Calculated properties

revTPSS gives In2Mg4N (#141) a formation energy per atom of -0.4 eV/atom. HSE06+D3 predicts that KCl (#63) has an average volume per atom of 28 Å3/atom. When KCl (Fm-3m) is measured, the volume is 30.94 Å³/atom (diffraction). r2SCAN+U gives Mn2SiO4 (Pnma) an overpotential for the oxygen evolution reaction (OER) of 0.48 V, a ΔG_O* − ΔG_OH* of 1.71 eV, a free energy of adsorption ΔG_ads of OH of 0.53 eV and an absolute difference between 1.6 eV and the free energy change of the OH-to-O step of 0.11 eV. DFT-r2SCAN predicts that the (103) surface of Zr3Ag2Al (P4/mmm) has a surface energy σ of 1.6 J m⁻². r2SCAN0 predicts that Mg8TaO31S7F (#8) has a magnetic moment of 0.0 μ_B/atom. DFT-r2SCAN gives NdMnTi2O6 (P42/nmc) a shear modulus G of 95 GPa and a modulus of elasticity in tension of 247 GPa. DFT-r2SCAN predicts that Be2ZnN2 (#164) has a magnetic moment of 0.0 μ_B/atom. DFT-r2SCAN predicts that Cd3B2O6 (#58) has a magnetic moment of 0.0 μ_B/atom.